compound	space group	system	theory	result	measured
ScIn2P2As	P-6m2	at 3 GPa	PBE+D3(BJ)	density of states N(E) averaged over approximately E_F ± 0.2 eV 0.180 states/eV per atom	-
ErEu2Rh	Pnma, #62	-	PBE+U	V/N 31.4 Å³/atom	-
hexagonal Laves phase CaMg2	-	-	DFT-PBEsol	V/N 27.6 Å³/atom	volume 28.62 Å³/atom (diffraction)
YSc4GaN6	Cmmm	-	HSE03	calculated energy gap 1.07 eV	-
InAl2N3	Cm, #8	+2.4% biaxial strain in the (010) plane	DFT-PBE	maximum distance from N to its first-shell neighbors 2.216 Å; out-of-plane strain normal to (010) -1.395 %	-
ZrPt2NiSi4	Pm, #6	-	DFT-PBEsol	V/N 15.2 Å³/atom	-
Fe2CoPt	P4mm	-	MACE-MPA-0 (machine-learned potential)	min. optical phonon freq. at Γ (imag. as negative) 44.20 1/cm	-
YSc2In3N6	Cm, #8	-	HSE03	calculated lowest direct bandgap 2.382 eV	-